Simulation summary

[r²SCAN] Pd3RhFe4 (space group C2/m): largest local moment = 3.33 μ_B, Js = 1.57 T, abs(P(EF)) = 64 %
[PBE] half-Heusler NiMnAs: largest local moment = 3.50 μ_B, Js = 1.04 T, abs(P(EF)) = 100 %, min(E_non-FM) − EFM = 198 meV per magnetic atom
[r²SCAN] double perovskite RuNiLa2O6: largest local moment = 1.57 μ_B, min(E_non-FM) − EFM = -11 meV per magnetic atom
[PBE+U] Mn7O8 (space group I4/mmm): largest local moment = 4.15 μ_B, Js = 0.00 T, abs(P(EF)) = 0.0 %, min(E_non-FM) − EFM = -54 meV per magnetic atom
[r²SCAN] Mn2Li3O4 (space group P-42c): largest local moment = 3.99 μ_B, Js = 0.12 T, min(E_non-FM) − EFM = -107 meV per magnetic atom
[r²SCAN] CoRbH3 (space group Pm-3m): largest local moment = 1.07 μ_B, Js = 0.22 T, abs(P(EF)) = 100 %, min(E_non-FM) − EFM = 146 meV per magnetic atom
[r²SCAN] MnCs2O3 (space group C2/m): largest local moment = 2.07 μ_B, Js = 0.00 T, min(E_non-FM) − EFM = -219 meV per magnetic atom
[r2SCAN+U] NiCsF4 (space group Pmma): largest local moment = 0.89 μ_B, Js = 0.00 T, min(E_non-FM) − EFM = -16 meV per magnetic atom
[r2SCAN+rVV10] VKOF3 (space group Pc): largest local moment = 0.72 μ_B, Js = 0.00 T, min(E_non-FM) − EFM = -4 meV per magnetic atom
[r²SCAN] GaEuBO4 (space group P6_3) (remark: the magnetic order is undecided): largest local moment = 6.78 μ_B, Js = 0.97 T, min(E_non-FM) − EFM = 1 meV per magnetic atom
[r2SCAN+U] ferric oxyhydroxide (FeO(OH)) (space group Pca2_1): largest local moment = 3.94 μ_B, Js = 0.00 T, min(E_non-FM) − EFM = -156 meV per magnetic atom [lab value: FeO(OH) (Pnma): ordered moment 3.8 μB (powder, for Fe, quoted from Bocquet and Kennedy); FeO(OH) (goethite, Pnma): saturation magnetisation 0.0025 T (weak moment from uncompensated spins at vacancies)]
[r²SCAN] CrTlF4 (space group P4/mmm): largest local moment = 2.36 μ_B, Js = 0.00 T, min(E_non-FM) − EFM = -43.6 meV per magnetic atom
[r²SCAN] Fe4Ca2K2O9 (space group P4/mmm): largest local moment = 3.58 μ_B, Js = 0.00 T, min(E_non-FM) − EFM = -134 meV per magnetic atom
[r2SCAN+U] Fe2F7 (space group P2_1): largest local moment = 3.79 μ_B, Js = 0.00 T, min(E_non-FM) − EFM = -46 meV per magnetic atom
[r2SCAN+U] Co2Sr2O5 (space group Pbam): largest local moment = 2.74 μ_B, Js = 0.00 T, min(E_non-FM) − EFM = -99 meV per magnetic atom [lab value: SrCoO2.5 (Ima2): ordered moment 3.12 μB (for Co, give or take 0.13, the larger of two, on the octahedral site, at 10 K, by neutron diffraction, on a powder)]
[r2SCAN+U+rVV10] NbMnBr6 (space group R3) (remark: the magnetic order is undecided): largest local moment = 4.53 μ_B, Js = 0.30 T, min(E_non-FM) − EFM = 1 meV per magnetic atom
[r2SCAN+U] NaFeCr2O8 (space group C2/m): largest local moment = 3.99 μ_B, Js = 0.00 T, min(E_non-FM) − EFM = -7 meV per magnetic atom
[r2SCAN+U] V2MnO7 (space group P2_1/m) (remark: the magnetic order is undecided): largest local moment = 2.47 μ_B, Js = 0.31 T, min(E_non-FM) − EFM = 0.0 meV per magnetic atom
[r²SCAN] Eu2GeS4 (space group P21): largest local moment = 6.85 μ_B, Js = 0.90 T, min(E_non-FM) − EFM = 2 meV per magnetic atom
[PBE] CoNa2S2 (space group Ibam): largest local moment = 1.77 μ_B, Js = 0.00 T, min(E_non-FM) − EFM = -70 meV per magnetic atom
[PBE] CrB-type manganese monoboride: largest local moment = 1.72 μ_B, Js = 1.22 T, abs(P(EF)) = 4 %, min(E_non-FM) − EFM = 24 meV per magnetic atom [lab value: saturation moment per atom 0.77 μB (10 K, vibrating-sample magnetometry)]
[r²SCAN] nickel chromite (NiCr2O4) (space group C2/m) (remark: the magnetic order is undecided): largest local moment = 2.39 μ_B, Js = 0.16 T, min(E_non-FM) − EFM = -87 meV per magnetic atom [lab value: NiCr2O4 (Fddd): ordered moment 1.83 μB (for Ni, 2 K, neutron powder diffraction); NiCr2O4 (phase not stated): saturation moment per atom 0.043 μB (saturation magnetisation at low temperature)]
[r²SCAN] Ca2FeO4 (space group I4/mmm) (remark: the magnetic order is undecided): largest local moment = 2.98 μ_B, Js = 0.52 T, abs(P(EF)) = 28 %, min(E_non-FM) − EFM = 1.7 meV per magnetic atom
[r²SCAN] MnYPO (space group P4/nmm): largest local moment = 3.57 μ_B, Js = 0.00 T, min(E_non-FM) − EFM = -472 meV per magnetic atom